Simulation summary

Calculations on Sr8Mn8O21 in P2/m with r2SCAN+U yield an average volume per atom of 12.3 Å3/atom.
Calculations on IrCa3C in Immm with r2SCAN+rVV10 yield an average volume per atom of 28.6 Å3/atom.
With DFT (r2SCAN), we obtain for AlTi4Ge7 in I-4m2 an average volume per atom of 15.9 Å3/atom.
Calculations on Cu4ThY2 in P-1 with DFT (r2SCAN) yield an average volume per atom of 20.3 Å3/atom.
Calculations on TaCs3S4 in I-43m with r2SCAN+rVV10 yield an average volume per atom of 36.2 Å3/atom. Experiment gives TaCs3S4 (Pnma) a volume of 35.46 Å³/atom (153 K, diffraction).
With r2SCAN+rVV10, we obtain for ilmenite-type sodium niobate an average volume per atom of 12.6 Å3/atom. In the lab, NaNbO3 (R-3) shows a volume of 12.83 Å³/atom (diffraction).
With r2SCAN+rVV10, we obtain for InPbBr3 in Cmcm an average volume per atom of 33.7 Å3/atom.
With DFT-PBEsol, we obtain for BiSnPt2 in P-6m2 an average volume per atom of 21.3 Å3/atom.
With DFT (r2SCAN), we obtain for TiRh2Te4 in C2/m an average volume per atom of 23.8 Å3/atom.
Calculations on Ru2CsP2 in P4/mmm with r2SCAN+rVV10 yield an average volume per atom of 21.8 Å3/atom.
With DFT (r2SCAN), we obtain for Hf3Nb2Ga3 in P63/mcm an average volume per atom of 18.4 Å3/atom. Experimentally, it has a volume of 18.30 Å³/atom (diffraction).
Calculations on Sr2Mo2Ni15 in R-3m with DFT (r2SCAN) yield an average volume per atom of 13.3 Å3/atom.